We ran DFT (PBEsol) on Au2CuIn3Sn6 [#156] (under biaxial strain of -0.8% in the (0001) plane) (remark: doubtful) and found that its strain energy Es is 1.171 meV/atom.

We ran WC on potassium calcium iodide [#221] and found that its calculated lowest direct bandgap is 3.706 eV.

We ran DFT-LDA on YInN2 [#123] (remark: doubtful) and found that its DOS near EF (about ±0.2 eV) is 0.033 states/eV per atom.

We ran DFT (PBEsol) on Co2Ni3Cu3 [P4mm] (-1% biaxial strain in the (110) plane) (remark: doubtful) and found that its magnetic moment per atom is 0.6 μ_B/atom.

When WMo [Cmme] (-0.8% biaxial strain in the (001) plane) is calculated with r2SCAN meta-GGA, the DOS near EF (about ±0.2 eV) is 0.490 states/eV per atom and the half-trace of the in-plane stress tensor (compression negative) is -4.037 GPa.

When Ca6PBiCl6 [#123] is calculated with PET-OMAD-S (machine-learned potential), the compression modulus is 38 GPa.

When TiNb2MoN4 [#156] is calculated with PET-MAD-S 1.6 (machine-learned potential), the lowest zone-centre optic mode frequency (negative when imaginary) is 129.8 cm⁻¹.

When In2SeS [P-6m2] is calculated with HSE06@PBE, the calculated E_gap is 1.2 eV.

We ran EAM (force field) on B2 nickel monoaluminide (+2% uniaxial deformation along [111]) and found that its cell volume per atom is 13 Å³ per atom. As measured, unstrained NiAl (Pm-3m) has a volume of 11.96 Å³/atom (diffraction).

We ran DFT-LDA on Au4InBi [R3] (-3% uniaxial strain along [0001]) (remark: without LO-TO splitting) and found that its top zone-centre optical mode is 225 cm⁻¹.

When InGaTe2 [I4/mcm] (+2.4% uniaxial strain along [001]) is calculated with DFT (PBEsol), the strain energy Es is 2.992 meV/atom and the uniaxial tensile stress (negative in compression) is 1.254 GPa.

When 2H-SiGe is calculated with DFT (PBE), the Debye temperature derived from elastic moduli is 448.8 K.

When NbRu2Co [P4/mmm] is calculated with rSCAN, the DOS near EF (about ±0.2 eV) is 1.030 states/eV per atom and the Fermi velocity averaged over the Fermi surface is 4.196 10⁵ m/s.

We ran PET-OMat-S+D3(BJ) (machine-learned potential) on BaSrTi2O6 [Fm-3m] (+1.5% biaxial strain in the (110) plane) and found that its strain energy Es is 6.159 meV/atom and its half-trace of the in-plane stress tensor (compression negative) is 5.136 GPa.

When RuNbO4 [Cmmm] is calculated with DFT (PBE), the lattice parameter a is 6.697 Å, the unit-cell parameter b is 6.734 Å, the c is 3.048 Å, the density is 6.233 g/cm³, the average distance from each atom to its closest neighbor is 2.014 Å and the shortest Ru–neighbor distance in the first coordination shell is 2.031 Å.

When In3Ga2AlP6 [P3m1] (-1.2% biaxial strain in the (0001) plane) is calculated with GFN1-xTB (tight binding), the strain energy Es is 3.056 meV/atom and the half-trace of the in-plane stress tensor (compression negative) is -1.687 GPa.

We ran MACE-MPA-0 (machine-learned potential) on PbSnTi2O6 [#123] and found that its compression modulus is 181 GPa.

We ran DFT (PBEsol) on GaAlAs2 [#160] (under biaxial strain of -2.4% in the (0001) plane) and found that its lowest zone-centre optic mode frequency (negative when imaginary) is 52.72 cm⁻¹.

When a nanosheet of MoSSe (biaxial in-plane strain ε = -1%) is calculated with PBE0@PBE, the IP is 6.1 eV.

We ran DFT (PBEsol) on Ca2RhO4 [#64] and found that its cell volume per atom is 12 Å³ per atom.

We ran DFT (PBEsol) on Pb4SSe3 [Pmmm] and found that its VRH shear modulus G is 30.73 GPa and its VRH Young's modulus is 77.75 GPa.

We ran PBE0 on Ga4Cl7 [R-3m] (at 4 GPa) and found that its calculated lowest direct bandgap is 4.844 eV.

We ran PET-MAD-S 1.6 (machine-learned potential) on Al2PAs [#46] and found that its VRH shear modulus G is 43.39 GPa, its VRH Young's modulus is 108.6 GPa, its Γ-point frequency of the computational cell's topmost phonon branch is 409.7 cm⁻¹ and its energy per atom referenced to the R3m atomic arrangement is -0.857 meV/atom.

We ran GFN1-xTB (tight binding) on ZrWSe5 [#107] (at 1.5 GPa) and found that its DOS near EF (about ±0.2 eV) is 0.492 states/eV per atom.